First-principles data

## Sc3InAl3N7 in Cm
GW (G0W0@PBE) results
theoretical widest gap near the Fermi level: 2.571 eV
theoretical gap between filled and empty levels: 2.571 eV

## anorpiment (As2S3)
r2SCAN0 results
theoretical widest gap near the Fermi level: 3.545 eV
theoretical gap between filled and empty levels: 3.545 eV
measured: As2S3 (monoclinic alpha (orpiment), P21/c): band gap = 2.7 eV (optical absorption)

## InGaPSb in P-4m2, #115, Si replacing Sb (SiSb) (next to 4 Ga), sublattice concentration 1/8
HSE results
theoretical widest gap near the Fermi level: 0.440 eV
theoretical gap between filled and empty levels: 0.000 eV

## Sc5Al3N8 in R-3m, C substituting for N (site 3 of 4), 4.17% C
r²SCAN results
remark: doubtful: the moment doesn't fit the electron count, so bands are partly filled on this k-mesh
theoretical widest gap near the Fermi level: 0.597 eV
theoretical gap between filled and empty levels: 0.000 eV

## 2H-WSe2
HSE06+D3(BJ) results
theoretical widest gap near the Fermi level: 1.205 eV
theoretical gap between filled and empty levels: 1.205 eV
measured: band gap = 1.2 eV (layer-type)

## CsSrF3 in Pm-3m, K substituting for Sr, 1 in 8
DD-r2SCANH results
theoretical widest gap near the Fermi level: 7.786 eV
net spin moment of the cell: 1 μB
largest spin moment on one atom: 0.157 μB

## delafossite LaCuO2 in R-3m, Eu substituting for La, 1 in 8
r²SCAN results
theoretical widest gap near the Fermi level: 2.148 eV
theoretical gap between filled and empty levels: 0.409 eV

## spinel GeCu2O4 in I41/amd
revPBE0 results
theoretical widest gap near the Fermi level: 3.963 eV
theoretical gap between filled and empty levels: 3.963 eV
largest spin moment on one atom: 0.763 μB
measured: ordered moment = 0.89 μB (for Cu, 2 K, neutron powder diffraction)

## cubic Hf3N4
LDA results
theoretical widest gap near the Fermi level: 0.956 eV
theoretical gap between filled and empty levels: 0.956 eV
measured: band gap = 2.05 eV (soft X-ray absorption and emission spectroscopy)

## Tl2SiSe3 in P-1, #2
HSE results
theoretical widest gap near the Fermi level: 2.240 eV
theoretical gap between filled and empty levels: 2.240 eV
measured: Tl2SiSe3 (phase not stated): band gap = 2.1 eV

## Ba2OTe in P4/nmm, #129, Br replacing O (BrO), sublattice concentration 1/8
HSE results
theoretical widest gap near the Fermi level: 2.227 eV
net spin moment of the cell: 1 μB
largest spin moment on one atom: 0.013 μB
measured: undoped Ba2OTe (P4/nmm): optical gap = 3.0 eV (approximate value)

## Cs4Au2AsBi in Amm2, #38
PBEsol+D3 results
theoretical widest gap near the Fermi level: 0.883 eV
theoretical gap between filled and empty levels: 0.883 eV

## Cd2Hg2SSe3 in P3m1, #156, neutral antisite S on the Se sublattice (SSe) (site 1 of 3), 32-atom supercell
HISS results
theoretical widest gap near the Fermi level: 0.935 eV
theoretical gap between filled and empty levels: 0.935 eV

## chalcopyrite MgGeAs2, Si replacing Ge (SiGe), sublattice concentration 1/8
HSE results
theoretical widest gap near the Fermi level: 1.611 eV
theoretical gap between filled and empty levels: 1.611 eV

## MnS2O6F2 in P-3, #147, neutral Cu interstitial defect (Cu_i), 33-atom supercell
GAM results
theoretical widest gap near the Fermi level: 2.478 eV
theoretical gap between filled and empty levels: 0.753 eV

## Mg3GeSi4N8 in C2, #5, neutral missing N atom (VN) (site 3 of 4), 32-atom supercell
r2SCAN+D3(BJ) results
theoretical widest gap near the Fermi level: 1.289 eV
theoretical gap between filled and empty levels: 0.000 eV

## K3BiAs6Se12 in P-3, #147, neutral antisite Se on the As sublattice (SeAs), 44-atom supercell
HSE results
theoretical widest gap near the Fermi level: 1.157 eV
theoretical gap between filled and empty levels: 0.000 eV

## Cs2ThBr5I in I4mm, #107
N12 results
theoretical widest gap near the Fermi level: 3.230 eV
theoretical gap between filled and empty levels: 3.230 eV

## zincblende MgSe in F-43m, #216, Mo replacing Mg (MoMg), sublattice concentration 1/27
HSE results
remark: doubtful: a hybrid seldom loses a moment, so this one has probably kept a false state from its start
theoretical widest gap near the Fermi level: 2.096 eV
net spin moment of the cell: 0.000 μB
largest spin moment on one atom: 0.000 μB
measured: undoped MgSe (zinc blende, F-43m): band gap = 4.05 eV (300 K)

## KB2SbO6 in R-3, #148, neutral Cu interstitial defect (Cu_i), 40-atom supercell
HSE results
theoretical widest gap near the Fermi level: 3.658 eV
theoretical gap between filled and empty levels: 0.000 eV

## Mg3V2O8 in Cmce
optB86b-vdW+U results
theoretical widest gap near the Fermi level: 3.641 eV
theoretical gap between filled and empty levels: 3.641 eV
measured: optical gap = 3.85 eV (fundamental absorption boundary, optical absorption)

## langasite-type Ca3Al3Si2TaO14
r²SCAN results
theoretical widest gap near the Fermi level: 5.284 eV
theoretical gap between filled and empty levels: 5.284 eV

## RbNaPtAs2 in C2/c, #15
HSE results
theoretical widest gap near the Fermi level: 1.097 eV
theoretical gap between filled and empty levels: 1.097 eV

## Ga8TeSe5S2 in P3m1, #156, neutral missing Ga atom (VGa) (site 5 of 8), 48-atom supercell
r2SCAN+rVV10 results
theoretical widest gap near the Fermi level: 0.872 eV
theoretical gap between filled and empty levels: 0.000 eV

## HfSnSe4 in P-3m1, Ga substituting for Sn, 1 in 6
HSEsol results
remark: doubtful: a hybrid seldom loses a moment, so this one has probably kept a false state from its start
theoretical widest gap near the Fermi level: 1.005 eV
theoretical gap between filled and empty levels: 0.000 eV
net spin moment of the cell: 0.000 μB
largest spin moment on one atom: 0.001 μB

## Zn16CS15 in P3m1, #156
LDA results
remark: doubtful: the moment doesn't fit the electron count, so bands are partly filled on this k-mesh
theoretical widest gap near the Fermi level: 1.685 eV
theoretical gap between filled and empty levels: 0.000 eV

## Na5LaW4O16 in I41/a, #88, Cd replacing Na (CdNa) (6-fold site), sublattice concentration 1/10
HSEsol results
theoretical widest gap near the Fermi level: 4.267 eV
theoretical gap between filled and empty levels: 1.105 eV
net spin moment of the cell: 1 μB
largest spin moment on one atom: 0.213 μB

## Mg2Zn3S5 in Imm2, #44, Se replacing S (SeS) (next to 3 Mg and 1 Zn), sublattice concentration 1/15
HSE results
theoretical widest gap near the Fermi level: 3.587 eV
theoretical gap between filled and empty levels: 3.587 eV

## TaRhCuGa in F-43m, #216
HSE results
theoretical widest gap near the Fermi level: 0.438 eV
theoretical gap between filled and empty levels: 0.438 eV

## 2H delafossite AgAlO2
r2SCAN+D3(BJ)-ATM results
theoretical widest gap near the Fermi level: 1.929 eV
theoretical gap between filled and empty levels: 1.929 eV
measured: AgAlO2 (Pna21): band gap = 2.95 eV (powder)

## Cu2Al2Se3Te in C2, #5, Bi replacing Se (BiSe) (site 2 of 2), sublattice concentration 1/12
HSE results
theoretical widest gap near the Fermi level: 1.257 eV
theoretical gap between filled and empty levels: 0.000 eV

## SnSTe in C2, #5, neutral missing S atom (VS), 36-atom supercell
HISS results
theoretical widest gap near the Fermi level: 1.980 eV
theoretical gap between filled and empty levels: 1.980 eV